Q: What does DFT-r2SCAN give for a freestanding 0.17 nm thick membrane with (010) surface orientation, made of orthorhombic NiSi [Pnma, orthorhombic] (1 ML, T = 300 K, I ∥ [100]) (remark: not checked against measurements; as cut, the layer is separate chains rather than a bonded sheet; partly reconstructed from the ideal cut)?
A: The ballistic electrical conductance per unit transverse length is 1.90 G₀/nm, the Sharvin conductance per unit cross section GSh/A is 0.884 ×10¹⁵ S/m², the ballistic conductance per unit area normalised by its bulk value is 1.36 and the relative conductivity σ/σ_bulk (constant-τ approximation, same τ for both) is 0.741.

Task: estimate the HSE06 ΔSCF on r²SCAN+rVV10 geometries result for a C atom (in CH3; bonded to 3 H, and to Al of the surface; one of 2 alike) of reacted GaMe3 (split into CH3Ga (on Al and N) and 2 × CH3 (on Al)) on bare AlN(10-10) (coverage 1.08 per nm²) (remark: not checked against measurements; other products may be lower).
Answer: ΔBE(C 1s) vs. C bonded to 3 H and Ga in GaMe3(g) -1.79 eV

Q: What does PBE0-D3(BJ)//ωB97X-D3(BJ) give for the gas-phase protolysis MoO2Cl2 + (CH3)3CNH2 → MoO2((CH3)3CNH)Cl + HCl (remark: the same calculation in ωB97M-V missed its lab check on transition metals' reaction enthalpies)?
A: The ΔHr(T = 298 K) is 13.9 kJ mol⁻¹.

Q: What does rev-vdW-DF2 on r²SCAN+rVV10 geometries give for one CH4 molecule in amorphous silicon oxycarbide with 9% C and no H (modelled as Si42C10O64) (remark: not checked against measurements; the glass is a bond-switching model)?
A: The activation energy for permeation, from the gas phase to the top of the easiest path through the glass (median of 5 cells) is 1.36 eV and the median diffusion barrier over 5 cells (highest point on the lowest-barrier path through the glass, relative to the lowest-energy site) is 1.73 eV.

Q: What does HSE06 on r²SCAN+rVV10 geometries give for an antiparallel bilayer of InSe in AbbA CbbC stacking (site letters run upward through the stack, cations lowercase and anions uppercase) (remark: not checked against measurements)?
A: The E_VBM relative to the top-surface vacuum level, at k = Γ + 0.15(K − Γ) is -6.143 eV, the VBM weight on layer 1 from the bottom is 50 %, the VBM weight on layer 2 from the bottom is 50 %, the conduction band edge at Γ with respect to the vacuum level above the slab is -4.293 eV, the wavefunction weight on layer 1 from the bottom at the conduction band edge Ec is 50 % and the wavefunction weight on layer 2 from the bottom at the conduction band edge Ec is 50 %.

Q: What does RPBE on rescaled r²SCAN geometries give for a freestanding 4.97 nm thick membrane with (0001) surface orientation, made of hexagonal Os [P6₃/mmc, hexagonal] (23-layer slab at 300 K, current in the [1-100] direction) (remark: not checked against measurements)?
A: The ballistic electrical conductance per unit transverse length is 76.0 G₀/nm, the Sharvin conductance per unit cross section GSh/A is 1.18 ×10¹⁵ S/m², the ballistic conductance per unit area normalised by its bulk value is 1.05 and the relative conductivity σ/σ_bulk (constant-τ approximation, same τ for both) is 0.972.

Q: What does HSE06 (partly with r²SCAN force constants) + T-matrix and Boltzmann transport give for C on O's site in wurtzite ZnO [P63mc] (neutral, 2 unpaired electrons, 1e20 defects/cm³) (remark: the same calculation in r2SCAN missed its lab check; leaves out scattering by the defect's spin or reorientation; the change in the bonds probably reaches beyond the atoms calculated; from a small supercell, whose images affect the defect strongly; the longest shear waves are probably too slow)?
A: The average rate of phonon scattering by defects at 0.5 THz is 0.45 ns⁻¹ and the average rate of phonon scattering by defects at 1 THz is 5.0 ns⁻¹.

Q: What does DD-PBE0 on HSE06 geometries give for a pair made of phosphorus on the silicon site and germanium on the silicon site in α-quartz SiO₂ (charge 0, spin 1/2, about C1 symmetry, nucleus: P with 4 O at 1.49 to 1.55 Å, part of the defect, 3.17 Å from the atom with the most spin) (remark: this charge is never the stable one)?
A: The site spin magnetisation (Voronoi-cell integration) is 0.006 electrons.

Task: estimate the r²SCAN + transition-state theory with a kT/h prefactor result for a Si dangling bond (backed by three Si, a centre of the Pb family) near the interface of SiO₂/Si(001) interface (model 3) (0.9 Å into the Si from interface 1, total charge 0, reaction: Si• + H2 → Si-H + H) (remark: one path at one site in one model; the released atom ends up bonded, not free; the same calculation in HSE06 missed its lab check).
Answer: log10 kf (kf in s⁻¹, ZPE-corrected) at 125 °C 0.3, log10 kf (kf in s⁻¹, ZPE-corrected) at 400 °C 5.7, log10 k_−1 (k_−1 in s⁻¹, reverse step, ZPE-corrected) at 125 °C 6.5 and log10 k_−1 (k_−1 in s⁻¹, reverse step, ZPE-corrected) at 400 °C 9.4

Q: What does B3LYP-D4/C-PCM give for the second transition state in the aqueous cleavage of the Ge-F bond of Ge(OH)3-F by HCl (3 further explicit waters, etchant at 1 mol/L, its parts already together, associative path; at this point: Ge-F breaks and H transfer)?
A: The Ge–F distance to the leaving group is 2.328 Å and the imag. freq. (abs. value) is 159 1/cm.

Task: estimate the transition-state theory on CCSD(T)//PBE0-D3(BJ) result for the gas-phase reaction AsEt3 + HF → AsEt2F + C2H6 (remark: not checked against measurements; the barrier from the reactants' complex may be much higher).
Answer: common logarithm of the pseudo-unimolecular rate constant in s⁻¹ at 200 °C with the co-reactant at 100 Pa -21.0, common logarithm of the pseudo-unimolecular rate constant in s⁻¹ at 300 °C with the co-reactant at 100 Pa -16.8 and common logarithm of the pseudo-unimolecular rate constant in s⁻¹ at 400 °C with the co-reactant at 100 Pa -13.8

Q: What does optB88-vdW//rev-vdW-DF2 give for the reaction H₂* + Cl* → HCl* + H* on Mo(110) precovered with 5.3 Cl per nm² (1.12 nm² surface supercell) (remark: not checked against measurements; the layer rearranges into a higher form than its reference, and a lower one may exist; an adsorbed state may be short-lived)?
A: The reaction energy for separately adsorbed reactants and products is 0.90 eV.

Task: estimate the r²SCAN+rVV10 result for the etch step (*Ge)SiCl3 + Cl2(g) → *GeCl + SiCl4(g) (Cl2 breaking the last Si-Ge back bond; once the site has reacted with 2 Cl2; Ge in place of three of the site's Si neighbours) on silicon (100)-(2×1) with a single chlorine on each dimer atom (surface unit cell of 1.18 nm²) (remark: includes the strain of a crowded layer).
Answer: bond length of the newly formed Ge–Cl bond in the product state 2.24 Å

Task: estimate the ωB97M(2)//PBE0-D3(BJ) result for the gas-phase reaction AsMe2I → AsMe2 + I.
Answer: BDE_298 224.5 kJ mol⁻¹

Q: What does transition-state theory on r²SCAN+rVV10 give for the reaction Ru(tmm)(CO)3 → Ru(tmm)(CO)2* + CO* (Ru(tmm)(CO)3 = tricarbonyl(trimethylenemethane)ruthenium) at a full inhibitor layer of 1-hexyne (bound by BuCCH → C6H9* + ½ H2; 6.1 per nm²) on bare (111) face of copper (1.48 nm² supercell, gas pressure 10 Pa) (remark: not checked against measurements; a surface atom is drawn up, over an unknown barrier; from a constrained structure, not a true saddle; its electronic state is in doubt; with estimated vibrations)?
A: The Arrhenius activation energy of the surface reaction starting from the adsorbed state at 250 °C is 3.48 eV, the log10(A / s⁻¹) for the reaction from the adsorbed state at 250 °C is 13.0, the log10 of the forward rate constant from the adsorbed state (s⁻¹) at 250 °C is -20.5 and the log10 γ (γ = reaction probability per collision) at 250 °C is -36.1.

Q: What does RPBE ΔSCF on r²SCAN+rVV10 geometries give for a C atom (bonded to H, 2 C and Co; one of 9 alike) of intact adsorbed CoCp2 on Ru(0001) slab with an ordered (2×2) overlayer of O adatoms in threefold hcp positions (¼ monolayer) (adsorbate coverage of 0.99 per nm²) (remark: not checked against measurements; the hole is probably overscreened in this small cell)?
A: The C 1s binding energy shift relative to C bonded to 4 H in gas-phase CH₄, with the work function of the adsorbate-free surface added is -0.53 eV.

Task: estimate the rev-vdW-DF2 result for the band of the O-H stretch of weakly hydrogen-bonded OH bonded to two Al (mixed with the O-H stretch of hydrogen-bonded OH bonded to two Al; one mode per cell) at the reacting site after the step O-H* + SiMe3Cl → O-SiMe3* + HCl on (0001)-oriented α-Al₂O₃ with a hydroxylated surface (15.3 bridging OH sites/nm²) (1.4 nm² supercell) (remark: the product may have lower forms).
Answer: average length of the stretching bonds 0.969 Å

Task: estimate the rev-vdW-DF2 result for monolayer H-MoTe2 on a polar monolayer of α-In2Se3-type Ga2S3 (1×1 on 1×1 cells, the polar layer strained to fit, the polar layer's dipole away from H-MoTe2, which lies on its sixfold side) (remark: not checked against measurements).
Answer: valence band maximum with respect to the top-surface vacuum level -5.108 eV and conduction band edge with respect to the vacuum level above the slab -4.837 eV

Task: estimate the DFT (LDA) result for wurtzite AlN co-doped with Zn (16.7% of cation sites) and Si (16.7% of cation sites) ((0001) film, +1% epitaxial strain, one Al₃₂Zn₈Si₈N₄₈ SQS supercell) (remark: not checked against measurements).
Answer: cell parameter a 3.110 Å and c-axis lattice constant 4.938 Å

Task: estimate the ωB97X-D3(BJ) result for gaseous SiBr4⁺ (doublet, cation of: silicon tetrabromide).
Answer: length of the shortest bond between central Si and ligand Br 2.125 Å, maximum centre-to-ligand Si–Br distance 2.245 Å, smallest Br–Si–Br valence angle 80 deg and largest Br–Si–Br bond angle 118 deg

Task: estimate the transition-state theory on rev-vdW-DF2//r²SCAN+rVV10 result for the reaction HfCl4 → HfCl3* + Cl* at a full inhibitor layer of 1-hexyne (bound by BuCCH → C6H9* + ½ H2; 5.4 per nm²) on bare (110) face of tungsten (1.48 nm² supercell, gas pressure 10 Pa) (remark: not checked against measurements; from a constrained structure, not a true saddle; other bonds change too; the inhibitors move aside, over an unknown barrier; the top may be a constrained point on the way into the layer; with estimated vibrations).
Answer: log10(k_rev/s⁻¹) at 250 °C 7.6

Q: What does r²SCAN ΔSCF on r²SCAN+rVV10 geometries give for a C atom (in C3H12HfN3; bonded to 2 H, N and C) of the adsorbed product of the step N-Hf(NH2)(NEtMe)2* + NH3 → N-Hf(NH2)2(NEtMe)* + HNEtMe (earlier: Hf(NEtMe)4 binds at N-H and loses NEtMe as HNEtMe, then NH3 replaces the grafted group's NEtMe with NH2, releasing HNEtMe) on β-Si₃N₄(0001) slab terminated by 6.0 NH₂ and 6.0 NH per square nanometer of surface (adsorbate coverage of 0.67 per nm²) (remark: its lab check passed, but had no case like this; the product may have lower forms)?
A: The binding energy Eb of the carbon 1s level with respect to the vacuum level of the surface without adsorbates (calibrated to one measured line) is 289.47 eV.

Q: What does ωB97M-V/SMD//B3LYP-D4 with no outer waters give for the conversion of [Cu(H₂O)₆]²⁺ to the neutral complex [Cu(C₄H₄O₅)(H₂O)₅] in aqueous solution by uptake of C₄H₄O₅²⁻ and loss of H₂O (ligand, in any protonation state: L-malate) (remark: this method missed its lab check; the method's mean absolute error on like measurements is 8.1 log units)?
A: The log stability constant (log₁₀ K) at 25 °C is 13.7 and the standard Gibbs free energy of reaction at 25 °C is -78.0 kJ mol⁻¹.

Task: estimate the DFT-r2SCAN result for an extra Cu atom in amorphous SnO2 (charge +2, mean over cells' lowest sites) (remark: this method missed its lab check; a learned potential made the glass).
Answer: shortest Cu–X distance (X = any atom) 1.92 Å

Q: What does r²SCAN molecular dynamics give for the recoil ejection of GeH from the surface of Ge(111), with one H on each top Ge atom (kick along the outward normal to the group GeH as a whole, which has 3 Ge-Ge bonds to the surface and whose Ge lies 1.55 Å below the highest atom, 1.25 nm² cell at 0 K, one trajectory after a recoil of 7.214 eV)?
A: The outward z-displacement of GeH at time 13.56 fs is 0.580 Å, the outward z-displacement of GeH at time 26.65 fs is 1.06 Å, the outward z-displacement of GeH at time 42.05 fs is 1.52 Å, the outward z-displacement of GeH at time 63.59 fs is 2.01 Å, the outward z-displacement of GeH at time 92.33 fs is 2.51 Å and the outward z-displacement of GeH at time 129.98 fs is 3.02 Å.

Q: What does B2GP-PLYP-D3(BJ)//ωB97X-D3(BJ) give for the gas-phase dissociation Zr(OH)2 → Zr(OH) + OH (remark: not checked against measurements; a ground state's spin is unsure; spin-contaminated)?
A: The BDE(0 K) is 5.47 eV.

Task: estimate the r²SCAN+rVV10 result for one HF molecule in FSG (SiOF) with 7 at.% F (modeled as Si₃₆F₈O₆₈) (TS geometry at one supercell's bottleneck, ringed by 7 Si and 7 O atoms and centred 2.06 Å from the nearest atom of the empty host, with a closest H–O contact of 1.77 Å) (remark: the glass is a bond-switching model).
Answer: highest harmonic eigenfrequency of the guest with the glass immobilised 3730 1/cm, 2nd highest harmonic frequency of the guest (host atoms fixed) 640 1/cm, 3rd highest harmonic frequency of the guest (host atoms fixed) 500 1/cm, guest harm. vib. freq. (4th highest, glass fixed) 240 1/cm and guest harm. vib. freq. (5th highest, glass fixed) 160 1/cm

Q: What does rev-vdW-DF2 give for the transition state for diffusion of C into the Al/Rh-terminated RhAl(110) surface (1.3 C atoms/nm², between its most stable site on the surface and that up to 2.15 Å deep)?
A: The vibrational wavenumber of C in the frozen host (lower of two modes normal to the path) is 496 1/cm and the C vibrational frequency (higher of two transverse modes, frozen lattice) is 678 1/cm.

Task: estimate the RPBE//rev-vdW-DF2 result for C₂H₅(ads) → CH₃CH(ads) + H(ads) on the Ni(111) surface (remark: not checked against measurements).
Answer: reaction energy for separately adsorbed reactants and products -0.19 eV

Q: What does DFT-r2SCAN give for an O atom (neighbours Zn at 2.00 Å (which has 4 O), In at 2.12 Å (5 O), In at 2.16 Å (4 O), Zn at 2.49 Å (5 O); 2.7 Å from the defect) at an O vacancy (charge +1; the missing O was bonded to 3 In and 1 Zn; nearest metals Zn at 1.7 Å, In at 2.1 Å, In at 2.4 Å, In at 2.7 Å and In at 3.4 Å) in amorphous In-Ga-Zn oxide (In:Ga:Zn = 3:1:2) (remark: a learned potential made the glass; it may ionize in a larger cell; this form is never the stable one in HSE06)?
A: The s-like net spin within the atom's PAW radius is 0.007 electrons and the p-projected spin density integrated over the atomic PAW sphere is 0.083 electrons.

Task: estimate the B2GP-PLYP-D3(BJ)//ωB97X-D3(BJ) result for electron-impact cracking of ZrHF gas to ZrH⁺ + F + 2e⁻ (remark: not checked against measurements).
Answer: thermochemical onset at 0 K 13.33 eV

Task: estimate the RPBE result for Cu3Au-type VIr₃.
Answer: unit-cell edge length a 3.8513 Å
Experimentally, it has a = 3.81 Å (diffraction).